Simulation summary

With r²SCAN+rVV10, we obtain for Al2MoSe4 (P1) a volume of 23 Å³/atom.
With r²SCAN, we obtain for Mg2ZrCr (P4/nmm) a volume of 20 Å³/atom.
Calculations on ZnHf2O5 (Pca21) with r²SCAN yield a volume of 11 Å³/atom.
With r²SCAN+rVV10, we obtain for RhBO3 (R-3c) a volume of 9 Å³/atom.
With r²SCAN, we obtain for Cu3Si3B2 (R-3) a volume of 13 Å³/atom.
Calculations on MgWAg2 (Pmma) (no spin) with r²SCAN yield a volume of 17 Å³/atom.
Calculations on Sc6Si (P-1) (no spin) with r²SCAN yield a volume of 23 Å³/atom.
Calculations on BeV3N4 (P63mc) with r²SCAN yield a volume of 8 Å³/atom.
With r²SCAN, we obtain for Mn6GeSi (P4/mmm) a volume of 12 Å³/atom.
Calculations on Cs16Ni7MnF48 (Fm-3m) with r²SCAN+U yield a volume of 20 Å³/atom.
Calculations on Cu15O12(AsO4)2 (P-1) with r²SCAN yield a volume of 11 Å³/atom.
Calculations on Li7Mn20O40 (Cm) with r²SCAN+U yield a volume of 10 Å³/atom.
Calculations on CaAl5P3 (P21/m) with r²SCAN yield a volume of 20 Å³/atom.
As measured, BaCu2S2 (Pnma) has a volume of 19.67 Å³/atom (diffraction). Calculations on BaCu2S2 (I4/mmm) with r²SCAN+rVV10 yield a volume of 19 Å³/atom.
Calculations on NiSb2Te5 (P-3m1) with r²SCAN+rVV10 yield a volume of 29 Å³/atom.
In the lab, SrBr2 (P4/n) shows a volume of 32.22 Å³/atom (diffraction). Calculations on β-SrBr2 with SCAN yield a volume of 33 Å³/atom.
Calculations on LiMgGaAlPbBi (P21/m) with r²SCAN yield a volume of 24 Å³/atom.
Calculations on K23Zr12ClO36 (P1) with HSE yield a volume of 18 Å³/atom.
With r²SCAN+rVV10, we obtain for Ba3IrO5 (C2/c) a volume of 17 Å³/atom.
With r²SCAN+rVV10, we obtain for NiRh2Sb3 (P-6m2) a volume of 20 Å³/atom.
With r²SCAN+rVV10, we obtain for Ge2MoS7 (C2) a volume of 23 Å³/atom.
Calculations on FeIr (R-3m) with r²SCAN yield a volume of 13 Å³/atom.
Calculations on LaY2PdAl3Si2 (Amm2) with r²SCAN yield a volume of 20 Å³/atom.
With r²SCAN+rVV10, we obtain for MgCr2ZrTe5 (P3m1) a volume of 27 Å³/atom.